DFT results

| formula | space group | case | method | remark | result | experiment |
|---|---|---|---|---|---|---|
| ZnSn3O4 | Pmm2, No. 25 | - | HSE06 hybrid DFT | doubtful: it includes the strain energy of another functional's geometry | formation energy -1.17 eV atom⁻¹ | - |
| GaBr2I | P63/mmc, No. 194 | - | DFT-LDA | doubtful: it relaxed to a cell whose proportions differ from the given one's by over 8% | cell volume per atom 34.8 Å³/atom | - |
| AlSiP | P3m1, No. 156 | uniaxial strain ε = -4.5% along [0001] | DFT-LDA | - | calculated min. direct gap 1.233 eV | - |
| Fr2NaGaCl6 | Fm-3m, No. 225 | - | r²SCAN+D3(BJ)-ATM | - | average electronic part of the relative permittivity 2.942; orientationally averaged refractive index in the long-wavelength limit 1.715; optical anisotropy Δn (ne − no) 0.000 | - |
| Mg3BN3 | P4/mmm, No. 123 | - | DFT (PBEsol) | - | cell volume per atom 10.7 Å³/atom | Mg3BN3 (P63/mmc): volume 12.46 Å³/atom (diffraction) |
| HfCo2B2 | I4/mmm, No. 139 | - | PET-OMat-S (machine-learned potential) | - | bulk modulus 246 GPa | - |
| L21 MnFe2Ga | - | - | DFT (PBEsol) | not the ground state | cell volume per atom 11.1 Å³/atom | - |
| CsIBr2 | R-3m, No. 166 | - | DFT (PBEsol) | - | Debye temperature ΘD from the average sound velocity 106.2 K | - |
| BeZn3Se4 | Pm, No. 6 | ε_biax = +0.8% in the (010) plane | DFT (PBEsol) | - | static relative permittivity 9.6 | - |
| CsAcSe2 | P63/mmc, No. 194 | - | DFT (PBEsol) | - | lowest Γ-point phonon frequency excluding acoustic modes (imaginary reported as negative) 25.84 cm^-1; average electronic part of the relative permittivity 5.112; orientationally averaged refractive index in the long-wavelength limit 2.261; optical anisotropy Δn (ne − no) -0.180 | - |
| V5Pd | Cmmm, No. 65 | - | r2SCAN meta-GGA | - | lowest Γ-point phonon frequency excluding acoustic modes (imaginary reported as negative) 144.3 cm^-1 | - |
| InAl2NP2 | P3m1, No. 156 | - | r2SCAN meta-GGA | without LO-TO splitting | highest-frequency Γ mode without LO–TO splitting 700 cm^-1 | - |
| CrFeF6 | R-3, No. 148 | - | DFT (PBEsol) | not the ground state | shear modulus (VRH average) 35.01 GPa; modulus of elasticity (Hill average) 70.11 GPa; frequency of the highest optical mode at Γ in the computed cell 510.4 cm^-1; highest spin moment of any atom 4.002 Bohr magnetons; formation energy referenced to the R-3c phases of CrF3 and FeF3 -9.817 meV per atom; Poisson's ratio (Hill) 0.001 | - |
| Sc5Y3N8 | P4mm | - | SG4 | - | cell volume per atom 12.4 Å³/atom | - |
| ordered Ga0.75Al0.25Sb | Amm2, No. 38 | uniaxial strain ε = +1.2% along [001] | DFT (PBEsol) | - | lowest Γ-point phonon frequency excluding acoustic modes (imaginary reported as negative) 40.42 cm^-1 | - |
| TaMo3 | Fm-3m, No. 225 | - | DFT (PBEsol) | - | density of states within about 0.2 eV of the Fermi energy 0.490 states/eV per atom; ⟨vF⟩ 6.919 10⁵ m/s | - |
| Y3CuO6 | P-1, No. 2 | - | MGGAC | doubtful | hole effective mass (harmonic mean over directions) 1.406 m_0 | - |
| NbRuMo2 | F-43m, No. 216 | - | mBEEF | - | density of states within about 0.2 eV of the Fermi energy 0.891 states/eV per atom | - |
| Ba2Br5 | Ibam, No. 72 | - | HSE06 hybrid DFT | - | calculated bandgap 0.00 eV | - |
| Pt2Pd | Fmmm, No. 69 | - | optB88-vdW | - | density of states within about 0.4 eV of the Fermi energy 1.541 states/eV per atom | - |
| YTiInAl | P4mm, No. 99 | lattice parameters set to YScInAl values | r²SCAN+SOC | - | density of states within about 0.2 eV of the Fermi energy 0.527 states/eV per atom; highest spin moment of any atom 1.115 Bohr magnetons; maximum absolute local orbital moment 0.028 Bohr magnetons | - |
| VInO2 | R-3m, No. 166 | - | rMS-RPBEl | - | spin polarization near the Fermi level 80.86 %; highest spin moment of any atom 1.691 Bohr magnetons | - |
| La2Pd2PAsO2 | P4mm, No. 99 | - | HSE06 hybrid DFT | - | density of states within about 0.2 eV of the Fermi energy 0.278 states/eV per atom | - |
| Sc2ZnO4 | R3m | at 12 GPa | SOGGA11 | - | calculated bandgap 3.27 eV | - |
| LiTaN2 | I-42d | - | r2SCAN meta-GGA | - | static relative permittivity 10.7 | - |
| ordered Cs0.5Rb0.5VN2 | F-43m, No. 216 | uniaxially strained by +2% along [110], zero transverse strain | HSE06 hybrid DFT | - | average nearest-neighbour interatomic distance 2.197 Å; d_min(Cs–first shell) 3.421 Å; maximum first-shell Cs–neighbour separation r_max 3.616 Å | - |
| Li3BrICl | Cc, No. 9 | ε_biax = +0.75% in the (100) plane | DFT (PBEsol) | - | cell volume per atom 25.3 Å³/atom | - |
| MnPd2PtO6 | Cmmm, No. 65 | - | LDA+U | - | net spin moment 0.47 μB per atom | - |
| ordered CuIn0.5Al0.5O2 | P2/m, No. 10 | - | DFT (PBEsol) | - | hole effective mass (harmonic mean over directions) 1.146 m_0; shear modulus (VRH average) 54.72 GPa; modulus of elasticity (Hill average) 146.9 GPa; Poisson's ratio (Hill) 0.342; polycrystalline longitudinal elastic wave velocity vl 6.231 km/s | - |
| Sc2Pd3Pt | R-3m, No. 166 | - | SevenNet-l3i5 (machine-learned potential) | - | lowest Γ-point phonon frequency excluding acoustic modes (imaginary reported as negative) -65.92 cm^-1 | - |
| Ba2MgS2I2 | I4/mmm | - | DFT (PBEsol) | - | bulk modulus 36 GPa | - |
| KAg2VO4 | I-42m, No. 121 | P = 2.5 GPa | DFT (PBEsol) | - | cell volume per atom 14.3 Å³/atom | - |